Simulation summary

GeTiO4 in P-421m by RPBE → electron band mass 1.45 m_0
MgAlCH in P4/mmm, +1.5% [110] uniaxial strain by RPBE → lowest zone-center optical phonon frequency (negative if imaginary) 182.9 cm-1
1T-platinum diselenide in P-3m1 by PBE+D3(BJ) → mean atomic volume 19.8 Å3/atom [experiment: volume = 20.18 Å³/atom (diffraction)]
CuZn2InSe4 in I-42m, P = 0.5 GPa by PBE → lowest zone-center optical phonon frequency (negative if imaginary) 61.76 cm-1
Cs2Ge2Cl3Br3 in Cm by PBE (remark: doubtful: it includes the strain energy of another functional's geometry) → heat of formation -1.25 eV/atom
Ti in P6/mmm by r²SCAN → bulk modulus B 118 GPa [experiment: bulk modulus = 107 GPa (equation of state from high pressure-temperature diffraction)]
elemental silver in R-3m, P = 4 GPa by PBEsol → electronic density of states near the Fermi level (within about 0.2 eV) 0.270 states/eV per atom, mean Fermi speed 13.03 10⁵ m/s
HfZr2TiS8 in P3m1 by LDA → calculated VBM–CBM gap 0.30 eV
K4Ni6AuSi2 in R-3m by PBE → largest on-site spin moment 0.000 μ_B
TiReS4 in P-6m2, keeping the TiReSe4 lattice by rev-vdW-DF2 → electronic density of states near the Fermi level (within about 0.2 eV) 0.576 states/eV per atom, spin polarization P close to the Fermi level 17.64 %, largest on-site spin moment 0.089 μ_B
In2GaAl4N7 in Imm2 by PET-OMAD-S (machine-learned potential) → lowest zone-center optical phonon frequency (negative if imaginary) 78.50 cm-1
In2AlN3 in I-4m2 by PBEsol → calculated direct band gap 0.478 eV
RhCuAl4 in I422, +1.2% uniaxial strain along [001] by PET-OMAD-S (machine-learned potential) → E_strain 0.890 meV/atom, tension-positive uniaxial stress 1.523 GPa
MgAg3 in Cmmm by PBE (remark: without LO-TO splitting) → top zone-centre optical mode 211 cm-1
YAgTe2 in P-421m by PBE0@PBE → calculated direct band gap 2.331 eV
cubic BaFeO3 in Pm-3m, FM ordering by PBEsol → mean atomic volume 11.9 Å3/atom [experiment: BaFeO3 (R3m): volume = 13.08 Å³/atom (293 K, diffraction)]
GeSnCl4 in C2/m by LDA → electron band mass 0.54 m_0
Sc2InAlN4 in Cm, P = 2.5 GPa by PBE → lattice parameter a 10.45 Å, b-axis length 3.148 Å, c-axis length 5.429 Å, ρ_calc 5.425 g/cc, average nearest-neighbor distance 2.163 Å, distance from nitrogen to the closest atom in its first coordination shell 2.104 Å
FeCoF2Cl2 in Cmmm by LDA → heat of formation -1.28 eV/atom
Mo6PtAl in Pm-3 by PBE → electronic density of states near the Fermi level (within about 0.2 eV) 0.525 states/eV per atom
Li2Ag in P6/mmm by PET-MAD-S 1.6 (machine-learned potential) → lowest zone-center optical phonon frequency (negative if imaginary) -123.7 cm-1
VSeTe in P-6m2, keeping the MoSeTe lattice by LDA → total magnetic moment per atom 0.18 μB/atom
titanium(IV) sulfide, two-dimensional structure by PBE → average nearest-neighbor distance 2.431 Å, vertical height h between the lowest and highest atoms 2.838 Å, lattice parameter a 3.419 Å, mean bond length between the Ti site and its 6 nearest neighbours 2.431 Å
TiHfCN in R-3m, -2% [11-20] uniaxial strain by PET-OMAD-S (machine-learned potential) → E_strain 5.301 meV/atom, tension-positive uniaxial stress -8.005 GPa